First-principles data

anatase-type ZrO2 (I41/amd) by RPBE -> volume 14.8 Å³ per atom [experiment: ZrO2 (P21/c): volume = 11.88 Å³/atom (diffraction)]